DFT results

| formula | symmetry | case | experiment | theory | remark | net moment [μB per atom] |
|---|---|---|---|---|---|---|
| Hf2N6VZr3 | P-62m | - | - | r2SCAN meta-GGA | - | 0.1 |
| O6PbRuTe | P312 | +1% biaxial strain in the (0001) plane | - | HSE06 hybrid DFT | - | 0.2 |
| Co2B | I4/mcm | - | saturation moment per atom = 0.507 μB (Al2Cu type, bulk magnetic measurements) | optB88-vdW | - | 0.6 |
| CoNiHg2 | P4/mmm | - | - | DFT (PBEsol) | - | 0.2 |
| CoNiRhTi | Pmmm | - | - | SOGGA11 | - | 0.3 |
| GaGdIr3Y | R3m | at 4 GPa | - | HSE06 hybrid DFT | - | 1.2 |
| AlCoMn2 | F-43m | +1% uniaxial strain along [001] | unstrained AlCoMn2 (F-43m): saturation moment per atom = 0.4825 μB (polycrystal, spontaneous magnetisation from isotherms at 2 K up to 10 T) | DFT (PBEsol) | doubtful | 0.5 |
| LaMnO6Sb | P312 | -1% biaxial strain in the (10-10) plane | - | mTASK | - | 0.3 |
| GeMn3 | I4/mmm | +0.5% biaxial strain in the (100) plane | unstrained GeMn3 (D0_22, I4/mmm): saturation moment per atom = 0.23 μB (298 K, composition Mn3.4Ge) | DFT-LDA | not the ground state | 1.1 |
| C4Co4LuY3 | I-42m | - | - | HSE06 hybrid DFT | - | 0.6 |
| Li3CeBi2 | P-3m1 | +1.5% biaxial strain in the (10-10) plane, other dimensions held | - | TASK | - | 0.2 |
| Co5Al4Ge | P4/mmm | -0.5% uniaxial strain along [001] | - | r2SCAN+rVV10 | - | 0.2 |
| CoMn2Sn | F-43m | -1% biaxial strain in the (111) plane | unstrained CoMn2Sn (F-43m): saturation moment per atom = 0.745 μB (polycrystal, 5 K, SQUID) | MS-PBEl | doubtful: the run may have ended in a false, metastable or unconverged electronic or spin state | 2.2 |
| GdTaO4 | P2/c | +4.5% shear strain between [010] and [100] | unstrained GdTaO4 (C2/c): saturation moment per atom = 1.147 μB (powder, saturating magnetisation at 2 K and 9 T) | PBEsol+SOC | - | 1.2 |
| AlNSc2V | P4/mmm | - | - | DFT-LDA | - | 0.1 |
| FePbRuZr | F-43m | on the lattice of ZrRuFeSn | - | HLE17 | - | 0.3 |
| cubic FeGaMn2 | - | -1% biaxial strain in the (001) plane | unstrained FeGaMn2 (tetragonal Heusler (D0_22-type), I4/mmm): saturation moment per atom = 0.1775 μB (5 K, magnetometry) | HSE12 | - | 2.9 |
| Ni2PbPt | I-4m2 | on the lattice of PtNi2Ga | - | PBEsol+SOC | - | 0.0 |
| eta-Mn3N2 | - | +3% biaxial strain in the (001) plane | - | r2SCAN meta-GGA | - | 0.0 |
| AgCo2La | P4/mmm | - | - | r2SCAN meta-GGA | doubtful: the cells may be in different spin or electronic states, so their differences needn't come from the stated change | 0.4 |
| VMo2S5Se | P3m1 | - | - | HISS | - | 0.1 |
| Co3NbS4 | P-43m | - | - | r2SCAN meta-GGA | not the ground state | 0.8 |
| GdSc4 | I4/mmm | - | - | DFT (PBEsol) | - | 0.0 |
| Ba2LaO6Ru | R-3 | +1% uniaxial strain along [11-20] | - | optB88-vdW | not the ground state | 0.3 |
| CoNb2Ti | Imm2 | - | - | optB88-vdW | - | 0.2 |
| Ba2FeTaO6 | Fm-3m | - | - | TASK | not the ground state | 0.5 |
| BiFe2O8Sb | Immm | +2.4% uniaxial strain along [100] | - | r2SCAN+SOC | - | 0.0 |
| AlNiRuTi | F-43m | on the lattice of TiFeNiAl | - | DFT (PBEsol) | - | 0.0 |
| MnFePt2Ni8 | C2/m | - | - | DFT-LDA | - | 1.0 |
| AgCo3NbNi | R3m | +0.75% biaxial strain in the (0001) plane | - | DFT (PBEsol) | - | 0.4 |
| BaMnAs | P4/nmm | - | - | HSE06+D3(BJ) | doubtful: it relaxed to a cell whose proportions differ from the given one's by over 8% | 1.3 |
| Sr2MnO3 | Immm | +1% uniaxial strain along [010] | - | r2SCAN+rVV10 | - | 0.6 |